DFT results

crystal; symmetry; system; method; result; experiment
rhombohedral Sb2Se2Te; R3m; uniaxial strain ε = -2% along [0001]; r2SCAN+D3(BJ); "a 4.129 Å; lattice constant c 28.94 Å; crystal density 6.168 g/cm³; mean nearest-neighbour distance 2.903 Å; d_min(Se–first shell) 2.813 Å; longest Se bond length in the first coordination shell 3.012 Å"; unstrained Sb2Se2Te (R3m): a = 4.112, c = 29.495 Å (diffraction)
monoclinic YCuAl; C2/m; -; DFT (PBEsol); B0 87 GPa; -
monoclinic CaPbCdO2Cl2; Cm; -; DFT (PBEsol); mean atomic volume 20.3 Å3/atom; -
monoclinic In2AlGaN3As; Cm; -; DFT (r2SCAN); lowest q = 0 optical phonon frequency ν_opt (minus sign if imaginary) 58.33 cm^-1; -